Calculated properties

barium yttrium iridium oxide Ba$_2$YIrO$_6$ (Fm$\bar{3}$m), point defect V$_{\mathrm{O}}$ (q = 0), in the oxygen-rich limit by r²SCAN → formation energy 4.08 eV
Y2Mo2C3 (C2/m) by GGA-PBEsol → net magnetic moment 0.00 μB per atom
yttrium scandium oxide Y$_3$ScO$_6$ (Ia$\bar{3}$) by HSE → net magnetic moment 0.00 μB per atom
gallium aluminum arsenide Ga$_2$AlAs$_3$ (I$\bar{4}$m2) by r2SCAN+rVV10 → formation energy -0.49 eV per atom
scandium tin oxide ScSnO (P4/nmm), (101) surface by GGA-PBEsol → surface energy 0.84 J/m²
cobalt gallium germanide Co$_2$Ga$_2$Ge (P$\bar{3}$m1) by the RPA on formation and cohesion (on r2SCAN's orbitals) (remark: from ferromagnetic hcp Co) → formation energy by the RPA -0.22 eV per atom
silver gallium telluride AgGaTe$_2$ (P$\bar{4}$m2) by r2SCAN+rVV10 → density 5.95 g/cm³, energy above competing phases 32 meV/atom, cohesive energy 3.07 eV/atom [experiment: AgGaTe2 (I-42d): cohesive energy = 2.81 eV per atom (heat of atomization); AgGaTe2 (chalcopyrite, I-42d): density = 6.05 g/cm³ (X-ray)]
calcium magnesium titanium oxide CaMgTi$_2$O$_6$ (P4$_2$/nmc) by r²SCAN → net magnetic moment 0.00 μB per atom
CaHgO2 (R-3m) by HSEsol → formation energy -1.82 eV per atom
CaGa10O16 (R3m) by r²SCAN → bulk modulus 177 GPa
SnSeS (P2$_1$/c) by DD-r2SCANH with spin-orbit coupling → theoretical band gap 2.65 eV [experiment: SnSeS (alloy, P-3m1): band gap = 1.59 eV (nanostructure, diffuse reflectance)]
La$_4$B$_2$N$_5$ (C2/m), (111) surface by r²SCAN → surface energy 1.09 J/m²
Cs$_3$GeTe$_3$ (C2/c) by r2SCAN+rVV10 → elongation of the equilibrium shape 1.05, flatness of the equilibrium shape 1.016, share of the equilibrium shape on its main form of face 33 %, mean surface energy of the equilibrium shape 0.28 J/m², formation energy of a 5 nm particle -0.914 eV per atom, sphericity of the equilibrium shape 0.92
CoThBC (P4/nmm), (110) surface, without spin polarization by r²SCAN → surface energy 1.57 J/m²
TbNi2Ge2 (I4/mmm) by r²SCAN (remark: 4f moments left out) → net magnetic moment 0.00 μB per atom
monoclinic Y$_2$O$_3$ (C2/m) by r²SCAN → elongation of the equilibrium shape 1.03, flatness of the equilibrium shape 1.275, share of the equilibrium shape on its main form of face 27 %, mean surface energy of the equilibrium shape 1.10 J/m², formation energy of a 5 nm particle -3.710 eV per atom, sphericity of the equilibrium shape 0.88 [experiment: mean surface energy = 2.78 J/m² (monoclinic, surface enthalpy)]
In2SeS2 (I41md) by the study of doping limits (r2SCAN, against HSE06's band edges) → p-type doping limit above the valence-band top 0.48 eV
Cd2SiO4 (Fddd) by r²SCAN → density 6.01 g/cm³, energy above competing phases -13 meV/atom, cohesive energy 4.65 eV/atom
ordered In$_{0.5}$Ga$_{1.5}$O$_3$ (P$\bar{1}$) by r2SCAN+rVV10 → bulk modulus 168 GPa
vanadium iron phosphide VFe$_{15}$P$_{64}$ (C2) by r²SCAN → density 4.18 g/cm³, energy above competing phases 41 meV/atom, cohesive energy 3.96 eV/atom
In$_5$CuSe$_4$S$_4$ (F$\bar{4}$3m) by r²SCAN → formation energy -0.67 eV per atom
beryllium gallium sulfide BeGa$_2$S$_4$ (I$\bar{4}$) by HSE06 with spin-orbit coupling where it matters, at 300 K → density-of-states mass of the holes in HSE06 1.34 mₑ
litharge-type SnO by HSE → theoretical least direct gap 2.69 eV, density 6.17 g/cm³ [experiment: smallest direct gap = 2.5 eV, density = 6.32 g/cm³ (black tetragonal)]
CdTl$_2$Br$_2$Cl$_2$ (Ama2), (311) surface by r2SCAN+rVV10 (remark: perhaps lowered by a distortion) → surface energy 0.28 J/m²
orthorhombic Sb$_2$Se$_3$ by an optimally tuned hybrid (PBE-based) → tuned share of exact exchange at short range 23.3 %, spread of the Wannier function that it's tuned on 3.34 Å²
copper zinc indium sulfide Cu$_2$ZnIn$_2$S$_5$ (Cm) by TASK → theoretical excess of the least direct gap over the band gap in TASK 0.00 eV
(NO2)SbF6 (Cmmm), start: r²SCAN by GW (G0W0@r2SCAN) → theoretical band gap 9.26 eV
cesium molybdenum nitride Cs$_{10}$Mo$_6$N$_{15}$ (R$\bar{3}$c) by r²SCAN → theoretical band gap 0.00 eV
cesium sodium telluride CsNaTe (P4/nmm) by r²SCAN → net magnetic moment 0.00 μB per atom
CdIn4Sb4S (R3m) by r2SCAN+rVV10 → density 5.50 g/cm³, energy above competing phases 39 meV/atom, cohesive energy 2.88 eV/atom
tantalum selenide TaSe$_3$ (P2$_1$/m) by r2SCAN+rVV10 → barrier to sliding 5.29 meV/Å², barrier to sliding, at the harder gap if there are two 5.29 meV/Å²
Pb2MoO5 (C2/m) by r²SCAN → volume 17.5 Å³ per atom [experiment: volume = 16.98 Å³/atom (diffraction)]